DFT results

formula & space group & case & experiment & functional & remark & formation energy from the elements [eV/atom] \\
\hline
Ga$_2$AlPAs$_2$ & #156 & - & - & DFT-PBEsol & - & -0.4 \\
NbCo$_2$Al$_5$ & #139 & - & - & DFT (r2SCAN) & doubtful: it includes the strain energy of another functional's geometry & -0.5 \\
BaY$_2$O$_2$ & #139 & - & - & DFT (LDA) & - & -2.6 \\
CeIrAl$_4$Si$_2$ & #123 & - & - & mBEEF & doubtful & -0.7 \\
Ta2MoO8 & Cmm2 & - & - & WC & doubtful: it includes the strain energy of another functional's geometry & -2.5 \\
Nb$_2$Co$_4$Pt$_3$ & #164 & - & - & hybrid DFT (HSE06) & doubtful: it includes the strain energy of another functional's geometry & -0.4 \\
GeS$_2$ (germanium disulfide) & #152 & - & GeS2 (P21/c): formation enthalpy -125 kJ/mol (at 298 K, by fluorine bomb calorimetry) & rev-vdW-DF2 & - & -0.3 \\
RuCu$_5$Al & #160 & - & - & DFT (LDA) & doubtful: it includes the strain energy of another functional's geometry & 0.1 \\
Fe$_3$Pt$_2$Pd & #74 & FM state & - & DFT (r2SCAN) & - & -0.3 \\
Co$_2$MgSi & #225 & - & - & DFT (LDA) & - & -0.4 \\
ordered YSc$_{0.5}$Ga$_{0.5}$N$_2$ & #47 & - & - & vdW-DF-C09 & doubtful: it includes the strain energy of another functional's geometry & -1.7 \\
TaWSi$_2$C$_4$ & #156 & - & - & DFT (r2SCAN) & - & 0.0 \\
Sc2MoS & R-3m & - & - & hybrid DFT (HSE06) & - & -0.7 \\
Ge$_2$AlTaO$_6$ & #148 & R$\bar{3}$ atomic arrangement with 100% mixed pairs & - & vdW-DF2 & doubtful: it includes the strain energy of another functional's geometry & -2.4 \\
Na$_3$AsSe$_3$ & #161 & - & - & SevenNet-l3i5 (machine-learned potential) & - & -0.8 \\
Ti8MoWIr6 & I4/mmm & - & - & DFT (r2SCAN) & - & -0.8 \\
LaPtAlO6 & P312 & - & - & OFR2 & - & -2.0 \\
VMnCoPd & #47 & - & - & DFT (r2SCAN) & doubtful & -0.2 \\
Ir$_2$AgCuAl$_2$ & #99 & - & - & DFT (r2SCAN) & - & -0.4 \\
TaMo$_3$O$_8$ & #148 & - & - & MS0 & doubtful: it includes the strain energy of another functional's geometry & -2.0 \\
LiAgNaTaTe$_4$ & #16 & - & - & PET-OMAD-S (machine-learned potential) & - & -0.4 \\
Ni$_6$ZnIn & #187 & FM state & - & optPBE-vdW & doubtful: it includes the strain energy of another functional's geometry & 0.0 \\
ordered Cs$_{1.5}$Na$_{0.5}$PdH$_2$ & #38 & - & - & DFT-PBEsol & - & -0.2 \\
Ag$_2$AuSn & #123 & - & - & rVV10 & doubtful: it includes the strain energy of another functional's geometry & 0.0 \\